Simulation summary

formula; space group; case; method; remark; result; experiment
ZrHfN(11-20) surface; P3m1, No. 156; 11.3 Å thick; PET-OMat-S (machine-learned potential); -; surface energy 1.92 J/m2; -
Zn8Ag4La; C2/m, No. 12; Vac_Ag^0 defect (site 1 of 2), calculated in a cell of 26 atoms; vdW-DF-cx; -; density of states within about 0.4 eV of the Fermi level 0.475 states/eV per atom; -
ZnRh3; R-3m, No. 166; In_Zn defect (site 2 of 2), substitution level 1/9; r²SCAN; -; density of states within about 0.4 eV of the Fermi level 1.073 states/eV per atom; -
Ga5RhIrBa; C2/m, No. 12; -; r²SCAN; -; energy of formation -0.58 eV/atom; -
In3TiSn2O6; C2/m; -; DFT-LDA; doubtful: it includes the strain energy of another functional's geometry; energy of mixing from InSnO2 and InTiO2 in the R-3m structure -38.27 meV/atom; -
Ni2Ge; P63/mmc, No. 194; Fe_Ge defect, substitution level 1/12; r2SCAN+rVV10; -; "density of states within about 0.4 eV of the Fermi level 0.567 states/eV per atom; spin polarisation near the Fermi level -10.26 %; net spin moment of the cell 5.436 μB; largest spin moment on one atom 3.327 μB"; -
Nb6C5N; P-31m, No. 162; -; PET-OMat-S (machine-learned potential); -; volume 11.3 Å³/atom; -
NbW2Mo; -; (010) film, about 9 Å thick (on the ordered crystal's own axes), with V for the outermost Mo; rev-vdW-DF2; -; density of states within about 0.2 eV of the Fermi level 0.814 states/eV per atom; -
CuAuNi2(100) surface; I-4m2, No. 119; 5.5 Å thick; DFT-LDA; doubtful; net moment 0.21 μB/atom; -
Ag2GeS3; Cmc21, No. 36; In_Ge defect, substitution level 1/6; HSE; -; "theoretical widest gap near the Fermi level 1.540 eV; theoretical gap between filled and empty levels 0.000 eV"; Ag2GeS3 (Cmc21): optical gap = 2.04 eV (extrapolated as for an indirect gap, at an unstated temperature, by diffuse reflectance, on a polycrystalline sample)
In2Al6AsSb7; P3m1; Pb substituting for In (next to 3 As and 1 Sb), 1 in 6; GGA-PBEsol; doubtful; "net spin moment of the cell 0.167 μB; largest spin moment on one atom 0.016 μB"; -
MgZnO2; P-4m2; (100) surface, 4.9 Å film; HISS; -; electron affinity 2.69 eV; -
Ga4InAsSb4(010) surface; Cm, No. 8; 6.5 Å thick; r²SCAN; -; surface energy 0.55 J/m2; -
Mo2Zn3O9; P21/m, No. 11; Ti_Mo defect (site 2 of 2), substitution level 1/4; HSE; -; "theoretical widest gap near the Fermi level 2.774 eV; theoretical gap between filled and empty levels 0.527 eV; net spin moment of the cell 2 μB; largest spin moment on one atom 0.647 μB"; -
ordered Ba0.25Ca0.75Se(110) surface; P4/mmm, No. 123; 15.3 Å thick; GGA-PBEsol; -; surface energy 0.30 J/m2; -
Nb2CSb; R-3m; Sn substituting for Sb, 1 in 13; r²SCAN; -; density of states within about 0.4 eV of the Fermi level 0.627 states/eV per atom; -
MoTaS3Se; P3m1, No. 156; Mo_S^0 defect (site 3 of 6), calculated in a cell of 36 atoms; r2SCAN+rVV10; -; density of states within about 0.4 eV of the Fermi level 0.370 states/eV per atom; -
rock-salt LiI(110) surface; -; 6.3 Å thick; sX-LDA; -; theoretical band gap 3.61 eV; bulk LiI (NaCl structure, Fm-3m): band gap = 6.1 eV
B8 AlAs; -; Na_Al defect, substitution level 1/18; r²SCAN; -; density of states within about 0.4 eV of the Fermi level 0.304 states/eV per atom; -
AlPd3; Pm-3m, No. 221; -; GGA-PBEsol; -; bulk modulus 191 GPa; -
BiAg2BaP; P4/nmm, No. 129; Mg_Ag defect (4-fold site), substitution level 1/16; HSE; -; density of states within about 0.4 eV of the Fermi level 0.171 states/eV per atom; -
Ag3Cu2NiIr; Cm, No. 8; -; GGA-PBEsol; -; energy of formation 0.26 eV/atom; -
Sn3Ca4GeN8; R-3m, No. 166; Vac_N^0 defect (next to 3 Ca, 1 Ge and 2 Sn), calculated in a cell of 32 atoms; r²SCAN; -; "mean outward shift of the defect site's first shell of neighbours 0.017 Å; largest shift of a host atom 0.161 Å"; -
VScP2O8; C2/m, No. 12; -; BLYP; -; largest spin moment on one atom 1.841 μB; -
ScYN2; P-3m1, No. 164; P_N defect (next to 6 Y), substitution level 1/24; r²SCAN; -; substitution energy 3.30 eV; -
Zn2HfO4; Pbam; -; r²SCAN; -; volume 11.7 Å³/atom; -
YTeBr; Pmmn; sheet, 1 layer; r2SCAN+D3(BJ); -; electron affinity 4.02 eV; -
T′-Ni3La4O8; -; Se_Ni defect (site 2 of 2), substitution level 1/6; r²SCAN; -; "density of states within about 0.4 eV of the Fermi level 0.103 states/eV per atom; net spin moment of the cell 4 μB; largest spin moment on one atom 0.858 μB"; -
MoTa5; C2/m, No. 12; Sc_Ta defect (site 3 of 3), substitution level 1/20; r2SCAN+D3(BJ)-ATM; -; density of states within about 0.4 eV of the Fermi level 1.032 states/eV per atom; -
DyNiIn2; Cmcm; (001) surface, 3.7 Å film; HSE; -; work function 3.81 eV; -
ZnMnF4; Pnc2, No. 30; Mn_i^0 defect, calculated in a cell of 24 atoms; r²SCAN; not the ground state; "net spin moment of the cell 25 μB; largest spin moment on one atom 4.403 μB"; -
In6Ag3Ba2; P31m, No. 157; In_Ba^0 defect, calculated in a cell of 33 atoms; BEEF-vdW; -; density of states within about 0.4 eV of the Fermi level 0.505 states/eV per atom; -